[r2SCAN+rVV10] SiHSeF (space group Pm): mean atomic volume = 18.5 Å³ per atom
[DFT (r2SCAN)] Sr₂AlVO₆ (space group Fm3̄m): G-modulus = 125 GPa, tensile modulus = 307 GPa
[hybrid DFT (HSE06)] InAlS₂ (space group C2/c): formation energy = -0.90 eV atom⁻¹
[DFT (r2SCAN)] ZrAuGa (space group F-43m): magnetic moment per atom = 0.00 μ_B/atom
[DFT (r2SCAN)] orthorhombic perovskite LaInO₃(121) surface (remark: on (121), next to La and O): r2SCAN E_act for surface dissociation of H₂ (gas-phase initial state) = 0.22 eV, kinetic barrier to dissociation of surface-bound H₂ with the r2SCAN meta-GGA = 0.35 eV, r2SCAN saddle-point energy for H₂ dissociation = 0.22 eV
[DFT (r2SCAN)] BeV₂O₆ (space group C2): mean atomic volume = 13.9 Å³ per atom
[r2SCAN, against HSE06's band edges] Pb₄Zr₃TiO₁₂ (space group I4mm), Hᵢ: depth of the donor charge transition level from the CBM = 0.30 eV, ionisation energy of the defect's deepest level with respect to the closer band edge = 0.30 eV, formation energy of interstitial H⁺ with the Fermi level at the valence band maximum (H₂ gas reference) = -1.67 eV
[r2SCAN+rVV10] KBiS₂ (space group R3̄m): mean atomic volume = 26.8 Å³ per atom; vs experiment: volume 27.18 Å³/atom (293 K, diffraction)
[DFT (r2SCAN)] SrBeBiH (space group P-3m1): theoretical minimum direct band gap = 1.80 eV
[DFT (r2SCAN)] ZnH(OH) (space group P2₁3), (110) surface plane: surface energy σ = 0.22 J m⁻²
[r2SCAN+rVV10] HfTi₃O₈ (space group P2/c): calculated density = 6.01 g cm⁻³, energy relative to competing phases = 3 meV atom⁻¹, atomization energy per atom = 7.18 eV atom⁻¹
[DFT (r2SCAN)] Ba2Pa2O7 (space group Fd-3m): theoretical band gap Eg = 1.38 eV
[DFT (r2SCAN)] LaZn₃N₃ (space group P6₃/mmc): calculated density = 6.72 g cm⁻³, energy relative to competing phases = 14 meV atom⁻¹, atomization energy per atom = 3.72 eV atom⁻¹
[r2SCAN+U] HgMnGe₂Te₂O₁₂ (space group P3̄): bulk elastic modulus = 136 GPa
[hybrid DFT (HSE06)] wolframite-type NiMoO₄ (space group P2/c): largest atomic magnetic moment = 1.71 Bohr magnetons, Js = 0.00 T, energy gain of the FM state over the most stable alternative spin configuration = -10 meV per magnetic atom; vs experiment: NiMoO4 (C2/m): ordered moment 1.62 μB (for Ni, 1.5 K, neutron powder diffraction)
[DFT (r2SCAN)] Ba₂Y₂O₅ (space group Ima2): magnetic moment per atom = 0.00 μ_B/atom
[DFT (r2SCAN)] Li3Zn4SbS8 (space group P-4), (101) surface: surface energy σ = 0.45 J m⁻²
[DFT (r2SCAN)] TlBiGe₂O₆ (space group P1̄): theoretical band gap Eg = 3.10 eV
[the study of a defect (r2SCAN, along one configuration coordinate)] Cu₂GaAlO₄ (space group Pc), N_O: defect Huang-Rhys factor S = 7.9, RT width of the acceptor PL band = 0.35 eV
[r2SCAN+rVV10] Ga₂TeSe (space group P6̄m2): formation energy = -0.51 eV atom⁻¹
[r2SCAN+rVV10] La₂O (space group P4/mmm): magnetic moment per atom = 0.00 μ_B/atom
[DFT (r2SCAN)] ZrTaC (space group C2/m): calculated density = 10.23 g cm⁻³, energy relative to competing phases = 69 meV atom⁻¹, atomization energy per atom = 7.74 eV atom⁻¹, density of states at the Fermi energy = 0.58 per eV per atom
[r2SCAN+rVV10 (on a learned potential's structures, which DFT didn't relax again where its forces were small, with any size correction from that potential's own relaxations)] LiUO3Cl (space group Imma), ion: O, by: vacancy, directions: 1: V_O hopping barrier E_mig for the easiest percolating pathway = 0.13 eV
[DFT (r2SCAN)] thiospinel CuTi2S4 (space group Fd-3m): G-modulus = 41 GPa, tensile modulus = 108 GPa